- Sc2GeSiO7 [Cm], +0.8% biaxial strain in the (001) plane: HSE06 computed band gap 6.49 eV
- LaYO3 [P3m1]: GW (G0W0 from PBE) computed band gap 5.64 eV
- MgZn2S3 [P3m1], +3% biaxial strain in the (0001) plane: LDA computed band gap 1.98 eV
- Ta2O5 [Pbam]: PBE computed band gap 3.00 eV; vs measured: Ta2O5 (phase not stated): band gap 4.2 eV (300 K)
- HfO₂ [Pca2₁, No. 29], +1.5% (001) biaxial strain, out-of-plane dimension fixed: PBE computed band gap 4.44 eV; vs measured: unstrained HfO2 (phase not stated): band gap 5.8 eV (approximate)
- ordered AlSe₀.₇₅S₀.₂₅ [P3m1, No. 156], under biaxial strain of +1.6% in the (0001) plane: HSE06@PBE computed band gap 1.84 eV
- FeMgO₃ [R-3, No. 148], ε_[0001] = -2%, uniaxial: LDA computed band gap 0.00 eV
- Pd₂Rh [C2/m, No. 12]: PBE computed band gap 0.00 eV
- BaMg2Bi2 [P-3m1]: PBEsol computed band gap 0.58 eV
- Hg₃S₂Se₂Zn [P3m1, No. 156]: HSE06 computed band gap 0.44 eV
- ordered WSe₁.₂₅Te₀.₇₅ [P3m1, No. 156], under biaxial strain of -1.2% in the (0001) plane: PBE0@PBE computed band gap 1.64 eV
- Al₂O₆ScY [P-3m1, No. 164]: PBE computed band gap 3.82 eV
- Be₃Cd₃SSe₅ [P3m1, No. 156], under biaxial strain of -1.5% in the (0001) plane: PBEsol computed band gap 0.69 eV
- MgP₂Si [Pna2₁, No. 33]: AM05 computed band gap 1.78 eV; vs measured: MgP2Si (chalcopyrite, I-42d): band gap 2.34 eV (UV-vis-NIR transmittance)
- As₂O₃, 2D slab: PBEsol computed band gap 4.30 eV
- Fe₃SeTe₂ [P4mm, No. 99], ε_[100] = -1.5%, uniaxial: PBE+D3(BJ) computed band gap 0.00 eV
- SnReS2Se2 [P3m1], +1.5% biaxial strain in the (0001) plane, other dimensions held: PBE+D3(BJ) computed band gap 0.00 eV
- N₂SiZn [R3m, No. 160], under biaxial strain of +0.8% in the (0001) plane: mBJ computed band gap 1.06 eV
- Ge₅P₆Si, 2D slab, biaxial in-plane strain ε = +2.4%: PBEsol computed band gap 1.41 eV
- Al₂BaHfO₆ [R32, No. 155]: r²SCAN+D3(BJ)-ATM computed band gap 3.80 eV
- RuMnPtNi [Pmmm]: PBEsol computed band gap 0.00 eV
- PbSSeSn [P3m1, No. 156]: PBE computed band gap 0.24 eV
- Ga6P5As [R3]: LDA computed band gap 0.98 eV
- O₂Ti [P3₂21, No. 154]: LDA computed band gap 3.37 eV; vs measured: O2Ti (phase not stated): band gap 3.2 eV